When cubic Sc$_3$TiCo$_4$ (Im-3m, No. 229) is calculated with PBEsol, at 300 K with vibrations, the mean atomic volume at room temperature from the PBEsol functional with lattice vibrations is 14.17 Å^3/atom. When hexagonal WOs$_3$ (P6$_3$/mmc, No. 194) is calculated with PBEsol, at 300 K with vibrations, the mean atomic volume at room temperature from the PBEsol functional with lattice vibrations is 14.38 Å^3/atom. When C15 LuCo$_2$ is calculated with PBEsol, at 300 K with vibrations, the mean atomic volume at room temperature from the PBEsol functional with lattice vibrations is 14.14 Å^3/atom. As measured, it has a volume of 15.06 Å³/atom (diffraction).